First-principles data

formula; space group; system; method; remark; result; measured
AsBeLi; P4/nmm, tetragonal; uniaxially strained by -2% along [100]; WC; -; computed smallest valence-to-conduction band gap at the same k-point 1.310 eV; -
SnGeSi2O8; Pm; -; rigid-ion Morse (force field); -; cell volume per atom 9.5 Å3/atom; -
GaIn2O6Sc; R3, rhombohedral; ε_biax = +3% in the (0001) plane; HSE06; -; computed smallest valence-to-conduction band gap at the same k-point 3.460 eV; -
La3O6Sc; R3, rhombohedral; ε_biax = +1.6% in the (0001) plane; PBEsol; -; "length of lattice vector a 6.042 Å; lattice parameter c 16.59 Å; mass density 5.296 g/cm³; mean nearest-neighbor separation 2.235 Å; shortest center-to-vertex distance in the La coordination polyhedron 2.335 Å; maximum first-shell La–neighbour separation r_max 2.571 Å"; -
2H-Te2W; -; -; LDA; -; wavenumber of the lowest-lying optical phonon at the Brillouin zone centre (negative if imaginary) 29.86 1/cm; -
YSc2Al2N5; R3m; -; AM05; doubtful: it includes the strain energy of another functional's geometry; formation energy -1.73 eV per atom; -
CNbSiTi; R3m, rhombohedral; -; PBE; -; cell volume per atom 13.7 Å3/atom; -
Ga3InSe4; Cm, monoclinic; under uniaxial strain of +2.25% in the [100] direction, other dimensions fixed; PBE+D3; -; me* 0.11 m_0; -
LiAgIn2Se4; I-4; -; PBEsol; doubtful; εs 10.7; -
Ge2SnTe3; P-3m1, trigonal; (0001) plane strained biaxially by +2%, remaining dimensions unchanged; PBE; -; computed smallest valence-to-conduction band gap at the same k-point 0.367 eV; -
Cs3BiSbBr9; P3m1; +2.4% uniaxial strain along [1-100]; PET-OMAD-S (machine-learned potential); -; "elastic strain energy 0.838 meV per atom; uniaxial stress (+ tensile, − compressive) 0.288 GPa"; -
O2Ti; P3_221, trigonal; -; PBEsol; -; me* 1.15 m_0; O2Ti (anatase, I41/amd): electron mass 1 m_e (approximate)
BaPbZr2O6; Pmm2; -; LDA; -; bulk modulus K 156 GPa; -
Cu2InScO4; P2/m; -; MACE-MPA-0 (machine-learned potential); -; cell volume per atom 13.8 Å3/atom; -
Mo4SSe3Te4; P3m1; +1.6% biaxial strain in the (0001) plane; r2SCAN+rVV10; doubtful: so small a gap may close between the k-points; computed band-gap energy 0.03 eV; -
AsGaInP; Pc, monoclinic; 50% unlike-species pairs, P1 ordering; PBE+D3; doubtful: it includes the strain energy of another functional's geometry; total energy with respect to the I212121-ordered phase -5.897 meV per atom; -
AgBiCl4; C2/m, monoclinic; -; PET-MAD-S 1.6+D3(BJ) (machine-learned potential); -; wavenumber of the lowest-lying optical phonon at the Brillouin zone centre (negative if imaginary) 28.55 1/cm; -
Hf2MoSi4Ti; Pm, monoclinic; -; PBE; -; cell volume per atom 15.9 Å3/atom; -
Co2V; P-3m1, trigonal; -; revTPSS; -; "density of states at the Fermi level 1.444 states/eV per atom; average Fermi velocity 2.509 10⁵ m/s; near-EF spin polarization -32.80 %; maximum local spin moment 1.043 μ_B"; -
MoSi6TiV; P2, monoclinic; -; PET-MAD-S 1.6 (machine-learned potential); -; formation energy -0.47 eV per atom; -
O4TiZr; P2/c, monoclinic; -; HSE06; doubtful: the step to a band edge, which was taken from another method's bands, may not hold here; computed band-gap energy 4.41 eV; O4TiZr (alloy, Pbcn): band gap 3.65 eV (diffuse reflectance at room temperature)
SnWO5; I4mm; -; r²SCAN; -; "mass density 4.907 g/cm³; mean nearest-neighbor separation 1.852 Å; length of lattice vector a 5.281 Å; lattice parameter c 9.281 Å; mean Sn-site bond distance (CN = 5) 1.983 Å"; -
Al7Sn; P4/mmm, tetragonal; -; PBE; -; computed band-gap energy 0.00 eV; -
ilmenite FeO3Ti; R-3, rhombohedral; (0001) plane strained biaxially by +2.4%, remaining dimensions unchanged; PBE; -; "DOS within ~0.2 eV of EF 0.482 states/eV per atom; near-EF spin polarization -100 %; maximum local spin moment 3.603 μ_B; elastic strain energy 15.84 meV per atom; mean in-plane stress σ∥ (positive = tensile) 9.906 GPa"; unstrained FeO3Ti (R-3): ordered moment 4 μB (for Fe, approximate, neutron diffraction)